NbVMoO8 (Cm), -1% uniaxial strain along [001] by DFT-PBEsol → average volume per atom 13.2 Å3/atom
NiCO3 (R-3c, no. 167), ferromagnetically ordered by DFT (r2SCAN) → average volume per atom 8.9 Å3/atom; vs experiment: NiCO3 (R-3c): volume = 8.98 Å³/atom (diffraction)